First-principles data

We ran PET-MAD-S 1.6 (machine-learned potential) on AlRuTa in Amm2, #38 and found that its modulus of rigidity (Hill average) is 83.53 GPa, its VRH Young's modulus is 219.4 GPa, its Poisson's ratio (Hill) is 0.313, its longitudinal wave speed c$_L$ in a polycrystal is 5.241 km/s, its aggregate shear-wave velocity V$_S$ is 2.732 km/s and its elastic-constant Debye temperature T$_D$ is 366.7 K. When Pb$_2$Ru$_2$LaSr in P4mm, #99 is calculated with PBEsol (remark: without LO-TO splitting), the highest Γ-point phonon frequency is 182 cm^-1. We ran PBEsol on NiVNb$_2$ in Ama2, #40 (+1.6% uniaxial strain along [010]) and found that its mean atomic volume is 14.8 Å^3/atom. We ran PBEsol on BiMg$_2$PO$_6$ in Cmcm, #63 and found that its mean atomic volume is 12.3 Å^3/atom. Experiment gives BiMg2PO6 (Pnma) a volume of 12.25 Å³/atom (diffraction). When C7H5P in Pc (+1% uniaxial strain along [010]) is calculated with rVV10, the mean atomic volume is 11.9 Å^3/atom. We ran WC on Ca$_2$SiO$_4$ in I4/mmm, #139 (at 16 GPa) and found that its modulus of rigidity (Hill average) is 133.7 GPa, its VRH Young's modulus is 338.1 GPa, its elastic stiffness c11 is 406.3 GPa, its elastic stiffness c12 is 143.9 GPa and its elastic stiffness c13 is 152.1 GPa. Measurements on Ca2SiO4 (phase not stated) at ambient pressure find a Young's modulus of 140 GPa. We ran LDA on Sc$_4$AsS$_4$ in C2/m, #12 (+1.5% uniaxial strain along [100]) and found that its near-Fermi-level density of states (DOS, window half-width ≈ 0.2 eV) is 0.272 states/eV per atom. We ran PET-OMat-S (machine-learned potential) on Au$_4$YLa$_3$Si$_4$ in C2/m, #12 and found that its lowest Γ-point phonon frequency excluding acoustic modes (imaginary reported as negative) is 12.56 cm^-1. When Pd$_2$ZrSi$_3$ in I4/mmm, #139 is calculated with M11-L, the near-Fermi-level density of states (DOS, window half-width ≈ 0.4 eV) is 0.332 states/eV per atom. We ran PBEsol on NbInP$_2$O$_8$ in C2/m, #12 (at 9 GPa) (remark: doubtful: the gap is so narrow that the bands may be crossed or inverted) and found that its calculated smallest direct gap is 0.470 eV. When Mn3CoIn4 in P4/mmm is calculated with PBEsol, the density is 8.879 g cm⁻³, the ⟨d$_{NN}$⟩ is 2.755 Å, the length of lattice vector a is 2.962 Å, the unit-cell edge length c is 14.56 Å and the In-site bond distance averaged over the first neighbor shell is 2.855 Å. When NbSi4C5 in R3m is calculated with PBEsol, the near-Fermi-level density of states (DOS, window half-width ≈ 0.2 eV) is 0.255 states/eV per atom. When SnZn6S7 in R3m is calculated with HSE06, the calculated smallest direct gap is 1.326 eV and the median of the optical transition energies is 6.642 eV. We ran LDA on Ta2VFe3 in R-3m (spins parallel) and found that its magnetic moment is 0.15 Bohr magnetons per atom. We ran SevenNet-0 (machine-learned potential) on Ti$_3$GeO in Pm-3m, #221 and found that its modulus of rigidity (Hill average) is 56.73 GPa, its VRH Young's modulus is 150.8 GPa, its elastic stiffness c11 is 236.4 GPa, its elastic stiffness c12 is 102.6 GPa, its elastic stiffness c44 is 50.82 GPa and its Poisson's ratio (Hill) is 0.329. When AlGaInTe$_3$ in Cm, #8 is calculated with HSE06+D3, the mean atomic volume is 32.8 Å^3/atom.